With vdW-DF-C09, we obtain for ilmenite-type ZnSnO3 (R-3) a calculated minimum direct band gap of 1.707 eV. When it is measured, the optical gap is 3.7 eV (at an unstated temperature, by optical absorption). Calculations on Co incorporated on the W sublattice (Co_{W}) in hP12-WB2 (substitution level 1/16) with optB86b-vdW yield a DOS within ~0.4 eV of EF of 0.298 states/eV per atom. Calculations on Fr2RbLuF6 (Fm-3m) with DFT (PBEsol) yield a calculated largest spacing between adjacent energy levels near the Fermi level of 5.007 eV and a calculated electronic gap between occupied and empty levels of 5.007 eV. With r²SCAN+D3(BJ), we obtain for a sheet of 2H-MoSSe (P63mc) (2 layers) a mean nearest-neighbour distance of 2.446 Å, a distance between the outermost atomic planes of 9.573 Å and an average spacing between adjacent layers of 6.359 Å.